Simulation summary

Calculations on CsAlSn4Ge (space group Fdd2) with r2SCAN yield a magnetic moment per atom of 0.00 μB/atom.
Calculations on ZnBi2 (space group #92) with HSE06 yield a magnetic moment per atom of 0.00 μB/atom.
With HSE06, we obtain for ReIrSi3 (space group #60) a calculated bandgap energy of 1.10 eV.
Calculations on TiNb2AlB8 (space group #191) with r2SCAN yield a G of 192 GPa and a modulus of elasticity of 460 GPa.
With r²SCAN+rVV10, we obtain for Bi4Te3S3 (space group R3m) an incompressibility of 33 GPa.
With strained cells' levels (r²SCAN, without spin-orbit coupling), we obtain for Ag2MgGeTe4 (space group #82) (temperature: 900, bands: hse06, carriers: electrons, doping: 19) an electron deformation potential of 3.0 eV.
With DD-r²SCANH with spin-orbit coupling, we obtain for ZnCo2O4 (space group #227) a calculated bandgap energy of 3.86 eV. Experiment gives ZnCo2O4 (Fd-3m) an optical gap of 2.26 eV (film, optical transmission).
Calculations on the (12-1) facet of Gd2CuTiO6 (space group #11) with r2SCAN yield a γ_surf of 1.32 J/m2.
With r²SCAN+rVV10, we obtain for Cd2In3Mo2S4 (space group P-3m1) a crystal density of 6.42 g/cm^3, a formation energy with respect to competing phases of 62 meV atom⁻¹, a cohesive energy (E_coh) of 3.68 eV/atom and a density of states at the Fermi level of 0.28 per eV per atom.
Calculations on LuNi2Cu2Be (space group #65) with PBEsol yield a G of 63 GPa and a modulus of elasticity of 165 GPa.
With r2SCAN, we obtain for Zn2Si5O12 (space group P212121) a crystal density of 3.03 g/cm^3, a formation energy with respect to competing phases of 17 meV atom⁻¹ and a cohesive energy (E_coh) of 5.90 eV/atom.
Calculations on Mg3Bi2 (space group #122) with r2SCAN yield a magnetic moment per atom of 0.00 μB/atom.
Calculations on Cu3VO4 (space group #5) with r²SCAN+U yield a magnetic moment per atom of 0.00 μB/atom.
Calculations on WO3 (space group #14) with r²SCAN+U yield a ΔH_f of -2.20 eV/atom. Experiment gives WO3 (α) a formation enthalpy of -848 kJ/mol (298 K).
Calculations on CdGa2O4 spinel with r2SCAN yield a G of 59 GPa and a modulus of elasticity of 159 GPa.
With r²SCAN+rVV10, we obtain for PtSnS (space group #29) an incompressibility of 132 GPa.
Calculations on IrPtSb3 (space group #148) with r2SCAN yield a G of 47 GPa and a modulus of elasticity of 124 GPa.
Calculations on Sr2Nd4Y2Bi4O6Te (space group #139) with r2SCAN yield a G of 28 GPa and a modulus of elasticity of 72 GPa.
Calculations on MnTiGeO5 (space group #2) with PBEsol, on the structure from r²SCAN+U yield a clamped-ion dielectric permittivity within GGA-PBEsol of 5.58.
Calculations on the (010) surface of CoAl5Te3O18 (space group Cmm2) (no spin) with r2SCAN yield an ionization potential of 7.16 eV.
Calculations on Bi2RuTe4 (space group #166) with derived from perturbation theory for the dielectric response (r²SCAN) yield a greatest of the three principal refractive indices of 6.64 and a ⟨Z*⟩(Bi) of 6.55 e.
With GW (G0W0@r²SCAN), we obtain for Li2SrPbV2O8 (space group P-4) (start: r²SCAN) a calculated bandgap energy of 5.20 eV.
With r2SCAN, we obtain for the (101) facet of Ba2CdAs2 (space group #6) (remark: may be polar) a γ_surf of 0.56 J/m2.
Calculations on Sr2In3GaAs4 (space group #156) with r2SCAN yield an average volume per atom of 27.5 A^3/atom.
Calculations on Li3BeGeP3 (space group #8) with r2SCAN yield a ΔH_f of -0.51 eV/atom.
With DD-RSH-CAM with spin-orbit coupling, we obtain for RbK3Ta4O12 (space group #123) a calculated bandgap energy of 4.52 eV.
Calculations on SiF4 (space group #139) with optB86b-vdW yield a magnetic moment per atom of 0.00 μB/atom.
Calculations on Cu3InS4 (space group #121) with PBEsol yield an electrical resistivity of a square nanowire 8 nm wide at room temperature of 38.0 micro-ohm cm.
With r²SCAN+U, we obtain for KVO2 (space group #12) a G of 72 GPa and a modulus of elasticity of 180 GPa.
Calculations on the (11-20) surface of La3TeI7 (space group P3m1) with r²SCAN+rVV10 yield a γ_surf of 0.47 J/m2.
Calculations on Ag2CdSiTe4 (space group #82) (temperature: 600, bands: hse06, carriers: holes, doping: 19) with phonons at Γ and the response to a field (r²SCAN) yield a relative permittivity ε_r (static, AMSET input) of 11.4 and a ħω_po of 18 meV.
With G0W0@r²SCAN, with spin-orbit coupling where it matters, averaged at 300 K, over all directions, we obtain for 1T-PtS2 (space group P-3m1) an average electron effective mass (G0W0) of 0.40 m0.